Calculated properties

C7H13Cl2N [P2_12_12_1], 0.5 GPa / rVV10 (remark: doubtful: the cell isn't fully relaxed) / average volume per atom: 8.9 Å3/atom [experiment: C7H13Cl2N (P212121) at ambient pressure: volume 9.96 Å³/atom (293 K, diffraction)]